| formula | symmetry | system | functional | result | measured |
|---|---|---|---|---|---|
| AgBiCdF6 | P-6 | - | HSE06 | theoretical lowest direct bandgap 5.17 eV | - |
| monoclinic BeCrP4 | P2/m, No. 10 | - | r2SCAN | average volume per atom 14.2 Å^3/atom | - |
| SbAsO3 | R3m | - | r2SCAN | effective mass of electrons 0.50 m0 | - |
| full-Heusler FeCo2Si | - | - | r2SCAN | formation energy from the elements -0.42 eV atom⁻¹ | formation enthalpy -154 kJ/mol (powder, 298 K, high-temperature direct synthesis calorimetry) |
| monoclinic InSeBr (indium selenide bromide) | C2/m, No. 12 | - | r2SCAN+rVV10, averaged at 300 K | average effective mass of holes 1.01 m0 | - |
| orthorhombic PtSrGe | Pnma, No. 62 | compare: structure | RPBE against the same structure | DFT-RPBE total energy minus that of the lower structure reported for this attempt 129 meV atom⁻¹ | - |
| hexagonal AlNbPt2 | P6_3/mmc, No. 194 | - | anisotropic Eliashberg theory in PBEsol | superconducting critical temperature Tc (anisotropic Migdal–Eliashberg) 1.6 K | - |
| NaI | P63/mmc | - | r2SCAN+rVV10 | formation energy from the elements -1.47 eV atom⁻¹ | NaI (Fm-3m): formation enthalpy -287.8 kJ/mol (298 K) |
| SnF4 | I4/mmm | - | the Bethe-Salpeter equation (on r2SCAN's bands) | BSE-calculated electron–hole binding energy of the lowest-lying spin-singlet exciton 1.350 eV; splitting between the lowest singlet and the lowest bright exciton 0.000 meV; first bright exciton's total oscillator strength 1.66 per nm³; exciton singlet–triplet splitting 271.9 meV | - |
| monoclinic Ba3Ge2SiO9 | C2/c, No. 15 | - | r2SCAN+rVV10 | average volume per atom 17.6 Å^3/atom | - |
| trigonal BiGeAsO6 | P312, No. 149 | - | HSE06 | magnetization M 0.00 μB/atom | - |
| chalcopyrite NaPN2 | I-42d | - | r2SCAN | dh 0.0 pC/N; maximum shear-mode piezoelectric charge coefficient 22.6 pC/N; largest squared coupling factor of the thickness-shear mode 10.7 % | - |
| Ca5N | P-3m1 | - | r2SCAN | volumetric mass density 1.83 g cm⁻³; energy relative to competing phases 50 meV atom⁻¹; cohesive energy per atom 2.93 eV atom⁻¹; DOS(EF) 0.68 per eV per atom | - |
| AgPbF3 | R3c | - | r2SCAN+rVV10 | formation energy from the elements -1.99 eV atom⁻¹ | - |
| tetragonal Cd2Pd2Ca | I4/mmm, No. 139 | - | r2SCAN | magnetization M 0.00 μB/atom | - |
| trigonal Al5Si5C6N4 | P3m1, No. 156 | - | a learned potential, at 300 K with vibrations, on a structure that the potential relaxed and DFT didn't | volume at 300 K from a machine-learned potential including vibrational effects 10.58 Å^3/atom | - |
| sulvanite-type NbCu3Te4 | - | - | r2SCAN, of the electrons alone, at long wavelengths | birefringence 0.000; real part of the refractive index 3.070 | - |
| monoclinic Cd2O2F2 | P2_1/c, No. 14 | - | HSE06 | theoretical Eg 2.87 eV | - |
| delafossite copper aluminum oxide | R-3m, No. 166 | - | r2SCAN | clamped-ion dielectric permittivity ε(∞) 5.25; lowest Γ-point optical vibrational wavenumber 158 cm-1; highest zone-centre phonon wavenumber with the longitudinal-optical (LO) correction 881 cm-1 | electronic permittivity 3.6 (single crystal, along c, refractive index from interference fringes) |
| LuRu2P2 | I4/mmm | - | r2SCAN | average volume per atom 15.1 Å^3/atom | - |
| orthorhombic Be3Li2K2F10 | Fdd2, No. 43 | - | r2SCAN+rVV10 | magnetization M 0.00 μB/atom | - |
| tetragonal Al3Be2Cu3Co4 | P4/mmm, No. 123 | - | r2SCAN | magnetization M 0.00 μB/atom | - |
| LaB2N3 | Cmc21 | - | r2SCAN | energy relative to competing phases 29 meV atom⁻¹ | - |
| tetragonal SiS4 | I-42d, No. 122 | - | HSE06 | theoretical lowest direct bandgap 3.11 eV | - |
| trigonal CsAlMo2O8 (cesium aluminum molybdate) | P-3m1, No. 164 | - | r2SCAN | volumetric mass density 3.66 g cm⁻³; cohesive energy per atom 5.64 eV atom⁻¹ | - |
| trigonal Ba2SeCl2 | P-3m1, No. 164 | - | an optimally tuned hybrid (PBE-based, with a spin-orbit correction) | theoretical difference between the minimum direct gap and the fundamental gap with the optimally tuned hybrid functional 0.13 eV | - |
| tetragonal ordered Mg0.8Zn0.2O | I4/mmm, No. 139 | - | HSE06 | average volume per atom 9.4 Å^3/atom | - |
| trigonal La2CaGeI4 | P-3m1, No. 164 | - | r2SCAN+rVV10 | volumetric mass density 4.83 g cm⁻³; energy relative to competing phases 1 meV atom⁻¹; cohesive energy per atom 4.19 eV atom⁻¹ | - |
| hexagonal AlTaB4 | P6/mmm, No. 191 | - | r2SCAN | magnetization M 0.00 μB/atom | - |
| NaHfF5 | C2/c | - | r2SCAN | formation energy from the elements -3.74 eV atom⁻¹ | - |
| Li2AuTe2 | P-3m1 | - | r2SCAN+rVV10 | formation energy from the elements -0.44 eV atom⁻¹ | - |
| trigonal GaSeBr | P3m1, No. 156 | - | r2SCAN+rVV10 | E_exf per unit area 15.2 meV/Å² | - |